Task: estimate the DFT-LDA result for trigonal SrAlSiH (P3m1, trigonal).
Answer: orientationally averaged effective hole mass (harmonic average) 0.420 m_e

Task: estimate the GGA-PBEsol result for tetragonal Na$_2$HgO$_2$ (I4/mmm, tetragonal) ((001)-plane biaxial strain: -4.5%, cell clamped out of plane) (remark: doubtful).
Answer: orientationally averaged effective hole mass (harmonic average) 1.777 m_e

Task: estimate the DFT-LDA result for trigonal YScGaN$_3$ (P3m1, trigonal).
Answer: orientationally averaged effective hole mass (harmonic average) 0.646 m_e

Q: What does PBE+D3(BJ) give for tetragonal Al$_2$AsSb (P$\bar{4}$m2, tetragonal) (biaxially strained by -0.75% in the (001) plane)?
A: The orientationally averaged effective hole mass (harmonic average) is 0.196 m_e, the energy relative to the unstrained structure is 0.874 meV atom⁻¹ and the average in-plane normal stress (+ tensile, − compressive) is -0.713 GPa.

Q: What does r²SCAN give for Mg3ZnO4 (Pm-3m) (remark: doubtful)?
A: The orientationally averaged effective hole mass (harmonic average) is 0.943 m_e.

Q: What does r²SCAN give for tetragonal BeZnS$_2$ (P$\bar{4}$m2, tetragonal) (ε = +1% along [100], all other strain components zero)?
A: The orientationally averaged effective hole mass (harmonic average) is 0.463 m_e, the energy relative to the unstrained structure is 0.785 meV atom⁻¹ and the σ (uniaxial, tension positive) is 1.560 GPa.

Q: What does revPBE give for anatase (TiO$_2$)?
A: The orientationally averaged effective hole mass (harmonic average) is 1.479 m_e.
Experiment gives it a hole mass of 0.8 m_e (anatase).

Q: What does GGA-PBEsol give for trigonal GaB$_2$N$_2$P (P3m1, trigonal)?
A: The orientationally averaged effective hole mass (harmonic average) is 0.370 m_e, the isotropic shear modulus μ (Hill approximation) is 107.5 GPa, the Hill-averaged Young's modulus is 273.5 GPa, the elastic constant C$_{11}$ is 315.5 GPa and the elastic constant C$_{12}$ is 164.8 GPa.

Q: What does GGA-PBEsol give for rutile GeO$_2$?
A: The orientationally averaged effective hole mass (harmonic average) is 1.262 m_e, the isotropic shear modulus μ (Hill approximation) is 133.4 GPa, the Hill-averaged Young's modulus is 335.4 GPa, the elastic constant C$_{11}$ is 296.0 GPa and the elastic constant C$_{12}$ is 172.1 GPa.
In the lab, it shows a shear modulus of 150.8 GPa (rutile structure, 298 K, isotropic average), a Young's modulus of 378 GPa (tetragonal, isotropic average), a C11 of 337.2 GPa (single crystal, ultrasonics) and a C12 of 188.2 GPa (single crystal, ultrasonics).

Task: estimate the DFT-LDA result for trigonal TiSiC$_2$ (P3m1, trigonal).
Answer: orientationally averaged effective hole mass (harmonic average) 0.300 m_e

Task: estimate the LAK result for orthorhombic Li$_2$PdO$_2$ (Immm, orthorhombic) (uniaxial strain ε = -1.5% along [010]) (remark: doubtful).
Answer: orientationally averaged effective hole mass (harmonic average) 1.588 m_e

Q: What does DFT-LDA give for rhombohedral KYTe$_2$ (R$\bar{3}$m, rhombohedral)?
A: The orientationally averaged effective hole mass (harmonic average) is 0.295 m_e.

Task: estimate the GGA-PBEsol result for tetragonal B$_2$NP (P$\bar{4}$m2, tetragonal) (biaxially strained by -1.5% in the (001) plane).
Answer: orientationally averaged effective hole mass (harmonic average) 0.281 m_e, isotropic shear modulus μ (Hill approximation) 221.2 GPa, Hill-averaged Young's modulus 515.7 GPa, elastic constant C$_{11}$ 568.8 GPa and elastic constant C$_{12}$ 58.93 GPa

Q: What does PW91 give for hexagonal La2O2S (P-3m1) (+1.5% biaxial strain in the (0001) plane)?
A: The orientationally averaged effective hole mass (harmonic average) is 1.797 m_e.

Q: What does WC give for layered LiCoO2 (-1% equibiaxial strain in (10-10)) (remark: doubtful)?
A: The orientationally averaged effective hole mass (harmonic average) is 3.772 m_e.

Q: What does GGA-PBEsol give for cubic Li$_4$Zn$_3$CdAs$_4$ (P$\bar{4}$3m, cubic)?
A: The orientationally averaged effective hole mass (harmonic average) is 0.103 m_e, the isotropic shear modulus μ (Hill approximation) is 40.34 GPa, the Hill-averaged Young's modulus is 98.35 GPa, the highest Γ-point phonon frequency of the simulation cell is 367.4 cm-1, the alloy formation enthalpy from the F$\bar{4}$3m parent compounds LiZnAs and LiCdAs is 6.690 meV atom⁻¹ and the polycrystalline Poisson's ratio ν (Hill average) is 0.219.

Q: What does GGA-PBEsol give for trigonal ZnSiN$_2$ (P3m1, trigonal) (biaxially strained by +1% in the (10$\bar{1}$0) plane)?
A: The orientationally averaged effective hole mass (harmonic average) is 0.601 m_e, the isotropic shear modulus μ (Hill approximation) is 94.60 GPa, the Hill-averaged Young's modulus is 239.8 GPa, the energy relative to the unstrained structure is 2.064 meV atom⁻¹ and the average in-plane normal stress (+ tensile, − compressive) is 3.674 GPa.

Q: What does GGA-PBEsol give for 3R-AgInO$_2$ (remark: doubtful: the gap is so narrow that the bands may be inverted)?
A: The orientationally averaged effective hole mass (harmonic average) is 0.743 m_e.

Q: What does GFN1-xTB (tight binding) give for zinc-blende BP (F$\bar{4}$3m, cubic) (at a pressure of 2 GPa)?
A: The orientationally averaged effective hole mass (harmonic average) is 0.239 m_e.

Q: What does SCAN give for 3C-SiC ((110)-plane biaxial strain: +3%, cell clamped out of plane)?
A: The orientationally averaged effective hole mass (harmonic average) is 0.471 m_e, the energy relative to the unstrained structure is 32.08 meV atom⁻¹ and the average in-plane normal stress (+ tensile, − compressive) is 16.12 GPa.
As measured, unstrained SiC (3C, F-43m) has a hole mass of 0.45 m_e.

Q: What does PBE+D3(BJ) give for wurtzite AlN (P6$_3$mc, hexagonal) (uniaxial strain ε = +3% along [11$\bar{2}$0])?
A: The orientationally averaged effective hole mass (harmonic average) is 0.657 m_e.

Q: What does GGA-PBEsol give for La2O2Te (I4/mmm) (+3% biaxial strain in the (001) plane) (remark: doubtful)?
A: The orientationally averaged effective hole mass (harmonic average) is 0.520 m_e.

Task: estimate the GGA-PBEsol result for zinc-blende GaP (biaxially strained by -0.5% in the (001) plane).
Answer: orientationally averaged effective hole mass (harmonic average) 0.209 m_e, isotropic shear modulus μ (Hill approximation) 53.25 GPa, Hill-averaged Young's modulus 132.8 GPa, energy relative to the unstrained structure 0.502 meV atom⁻¹ and polycrystalline Poisson's ratio ν (Hill average) 0.247
Measurements on unstrained GaP (F-43m) find a hole mass of 0.67 m_e (300 K), a shear modulus of 56.5 GPa, a Young's modulus of 139 GPa (polycrystal, 298 K) and a Poisson's ratio of 0.244 (isotropic average of measured elastic constants).

Task: estimate the GGA-PBEsol result for rhombohedral NaNCO (R3m, rhombohedral) (biaxially strained by +1% in the (0001) plane).
Answer: orientationally averaged effective hole mass (harmonic average) 2.489 m_e, isotropic shear modulus μ (Hill approximation) 5.76 GPa, Hill-averaged Young's modulus 16.04 GPa, elastic constant C$_{11}$ 33.09 GPa and elastic constant C$_{12}$ 11.82 GPa